Simulation summary

Within r²SCAN, monoclinic ZrW₂NbC₄ [C2/m] (+1.6% biaxial strain in the (001) plane) is found to have a volume per atom of 11.4 Å3/atom.
cubic LiZrRhSn [F4̄3m] was studied in MACE-MPA-0 (machine-learned potential), where its volume per atom equals 16.7 Å3/atom.
Within MEAM (force field), D022 VPt3 [I4/mmm] (-2% uniaxial strain along [001]) is found to have a volume per atom of 14.4 Å3/atom. Experimentally, unstrained VPt3 (I4/mmm) has a volume of 14.58 Å³/atom (diffraction).
Within BEEF-vdW, orthorhombic Pd₅AuBi₄ [Immm] is found to have a volume per atom of 22.5 Å3/atom.